DFT-PBEsol predicts that SnMnLi2Se4 (I-4, No. 82) (-1.5% biaxial strain in the (001) plane) has a V/N of 24.5 Å³/atom.
DFT-PBEsol gives LuMgNO (P4/mmm, No. 123) a V/N of 11.8 Å³/atom.
MACE-MPA-0 (machine-learned potential) gives aluminum diboride (AlB2) (P6/mmm, No. 191) (-1% uniaxial strain along [0001]) a V/N of 8.4 Å³/atom.
DFT-r2SCAN gives Zn3Au2Cu (P4/mmm, No. 123) a lowest Γ-point phonon frequency excluding acoustic modes (imaginary reported as negative) of 53.58 cm^-1.
DFT-HSE06 predicts that MoV3Si2 (Cmmm, No. 65) has a V/N of 13.2 Å³/atom.
DFT-HSE06 predicts that WNbSiC3 (P3m1, No. 156) has a formation enthalpy of 0.25 eV/atom.
mBJ gives Zn2Sn2As3Sb (C2) a reciprocal of the direction-averaged inverse hole effective mass of 0.096 m_e.
HISS+SOC gives Li2GeI4 (C2/m, No. 12) a theoretical direct band gap of 2.905 eV.
r2SCANh gives Sr4MgCdP2As2 (Pm) a theoretical E_g of 1.76 eV.
DFT-PBEsol predicts that LiZnAs (P63/mmc) has a V/N of 17.7 Å³/atom.
r2SCAN+D3(BJ)-ATM gives Se4O9 (R-3, No. 148) a V/N of 12.7 Å³/atom.
SG4 predicts that ordered Cs0.5Na0.5Br (R-3m, No. 166) (at 3 GPa) has a lowest Γ-point phonon frequency excluding acoustic modes (imaginary reported as negative) of 75.69 cm^-1, an average ε_∞ of 3.092, an orientationally averaged refractive index in the long-wavelength limit of 1.758 and an optical birefringence (extraordinary minus ordinary) of 0.048.
PET-OMAD-S (machine-learned potential) gives Be2RbF5 (C2, No. 5) a V/N of 14.5 Å³/atom. Experiment gives Be2RbF5 (P1) a volume of 14.31 Å³/atom (diffraction).
DFT-PBEsol predicts that SrRa2Se3 (Immm, No. 71) has a theoretical E_g of 2.02 eV.
DFT-PBEsol predicts that Rh4MnTa3 (I4/mmm, No. 139) has a formation enthalpy of -0.41 eV/atom.
HSE12s gives ZnTi2Ge3 (Amm2, No. 38) a V/N of 15.6 Å³/atom.
PET-OMAD-S (machine-learned potential) predicts that TiOsIrAl (F-43m) has a V/N of 13.9 Å³/atom.
r2SCAN+rVV10 predicts that alpha-beryllia (+3.6% shear strain between [11-20] and [0001]) has an energy difference ΔE with respect to the unstrained lattice of 4.066 meV/atom and a shear stress of 5.264 GPa.
optB88-vdW gives SnZrO4 (Cmmm, No. 65) (at 8 GPa) a theoretical E_g of 2.32 eV.
DFT-PBEsol predicts that ZnCaSrAs2 (Cmc21, No. 36) (+0.8% biaxial strain in the (100) plane) (remark: without LO-TO splitting) has an ω_max(Γ) of 252 cm^-1.
rVV10 predicts that Cd3Ga3Te2SeI3 (P31m) has a formation enthalpy of -0.51 eV/atom.
DFT (LDA) gives GaAuYMg (F-43m, No. 216) (+1% uniaxial strain along [110]) a V/N of 19.2 Å³/atom.
MACE-MPA-0 (machine-learned potential) gives Ag3CoAl4 (P4/mmm) (remark: without LO-TO splitting) an ω_max(Γ) of 335 cm^-1.
r2SCAN+D3(BJ) predicts that Au2RbCsH6 (I-4m2, No. 119) has a V/N of 16.9 Å³/atom.
DFT-PBEsol predicts that ordered In0.25Ga0.75Sb (Pmm2, No. 25) has a Θ_D (elastic) of 230.1 K.
DFT (LDA) predicts that bismuth selenochloride (BiSeCl) (Cmc21, No. 36) has a V/N of 27.7 Å³/atom.
WC gives LuLi3As2 (C2/m, No. 12) a V/N of 16.7 Å³/atom.
WC predicts that barium tritelluride (BaTe3) (P-421m, No. 113) has a theoretical direct band gap of 0.775 eV.
GFN1-xTB (tight binding) gives In3Al2NAs4 (Imm2) a lowest Γ-point phonon frequency excluding acoustic modes (imaginary reported as negative) of -45.60 cm^-1.
DFT-HSE06 predicts that Ti4InO2S (P-6m2) (on the lattice of Ti4InN2S) has a DOS near E_F (about ±0.2 eV) of 0.552 states/eV per atom.
DFT-PBEsol predicts that half-Heusler BiFeNb has a m_e* of 0.33 m_e.
DFT (LDA) gives AlAuZr (F-43m, No. 216) (remark: without LO-TO splitting) an ω_max(Γ) of 263 cm^-1.